Compound, Symmetry, System, Method, Remark, Result, experimental value
chromium(III) nitride, P-6m2, -, DFT (PBEsol), -, average volume per atom 7.8 A^3/atom, CrN (Fm-3m): volume 8.92 Å³/atom (diffraction)
ZrGa3, I4/mmm, "(100) surface, 5.8 Å film", SevenNet-0 (machine-learned potential), -, specific surface energy 1.20 J/m^2, -
Cs2InAlBr4Cl2(100) surface, I4/mmm, 11.9 Å film, DFT (PBEsol), doubtful: the cell's symmetry or starting geometry may have kept it from a lower structure, mean nearest-neighbour (NN) spacing 2.741 Å; extent of the slab's atomic coordinates along the surface normal 11.13 Å; min. internuclear distance 2.255 Å, -
FeCo2Pt3(110) surface, P4/mmm, 5.6 Å film, EAM (force field), -, specific surface energy 2.59 J/m^2, -
Mg2AsI(11-20) surface, R3m, 8.8 Å film, LAK, -, IP 5.30 eV, -
TiGeSi(001) surface, C2/c, 6.5 Å film, DFT (PBEsol), -, density of states within about 0.2 eV of the Fermi energy 0.977 states/eV per atom, -
AlAg3, Pm-3m, -, optB88-vdW, -, B_0 91 GPa, -
K6Si2O7, P21/c, "point defect Vac_O⁰ (site 2 of 4), 30-atom cell, from the pure elements", DFT (PBE), -, defect formation energy 5.61 eV, -
CsCl-type caesium bromide(110) surface, Pm-3m, 6.0 Å film, r2SCAN+D3(BJ), doubtful: it includes the strain energy of another functional's geometry, specific surface energy 0.22 J/m^2, -
CuZn(11-20) surface, R-3m, 7.9 Å film, DFT (PBEsol), -, specific surface energy 1.50 J/m^2, -
In2Al2AsSb3, R3m, "Pb substituting for In (site 1 of 2), 1 in 8", DFT-LDA, -, a-axis length 4.379 Å; lattice parameter c 43.14 Å; average distance from the dopant site to its 4 nearest neighbors 2.870 Å; ΔV/V (per-atom volumes) 1.107 %, -
CsCd4P3, R-3m, "(11-20) surface, 6.5 Å film", PBE+D3(BJ), doubtful: it includes the strain energy of another functional's geometry, specific surface energy 0.69 J/m^2, -
GaAl2As3(11-20) surface, P3m1, 8.0 Å film, PBE0@PBE, -, theoretical band gap 2.46 eV, -
yttrium orthoniobate, P2/c, -, DFT (PBEsol), without LO-TO splitting, highest-frequency Γ mode without LO–TO splitting 795 1/cm, "YNbO4 (M fergusonite (monoclinic), C2/c): highest zone-centre phonon 832 cm⁻¹ (Raman-active modes only, Raman spectroscopy)"
rock salt lanthanum monoselenide, -, "point defect Vac_La⁰, 32-atom cell", DFT (PBE), -, average outward relaxation of the first-neighbor shell around the defect -0.020 Å; maximum change in position of a host atom 0.020 Å, -
Te2GeO6(010) surface, P21/c, 10.3 Å film, PBE+D3, -, conduction band minimum below the vacuum level 4.06 eV, -
Na2BrF, P4/mmm, "point defect S_Br, 1 in 8", TPSS, -, total magnetic moment per cell 1 Bohr magnetons; largest atomic spin magnetic moment 0.590 Bohr magnetons, -
InGaAlAs3, -, "(10-10)-oriented film, about 7 Å thick (on the ordered crystal's own axes)", DFT-LDA, -, IP 5.04 eV, -
ordered Ge0.5Si0.5O2, C2221, -, DFT (PBEsol), -, E_f -2.26 eV atom⁻¹, -
Nb4Zn2AgAl6Si3, Pmm2, -, LDA (VWN), -, theoretical band gap 0.00 eV, -
Na2BiNbO6, R3, "point defect Vac_O⁰ (site 1 of 2), 30-atom cell, from the pure elements", DFT (PBEsol), -, defect formation energy 0.94 eV, -
HfNbCN, P3m1, "point defect W_Nb, 25% W", DFT (PBEsol), doubtful, density of states within about 0.4 eV of the Fermi energy 0.263 states/eV per atom, -
rock salt sodium hydride, -, -, HSE06@PBE, -, theoretical max. energy gap near E_F 4.855 eV; theoretical gap between the highest occupied and lowest unoccupied levels 4.855 eV, -
Zr2Sn2SSe7, Cm, "freestanding sheet, 1 layer", PBE+D3(BJ), -, mean nearest-neighbour (NN) spacing 2.652 Å; thickness between the outermost atoms 3.280 Å; a-axis length 7.460 Å; lattice constant b 13.31 Å, -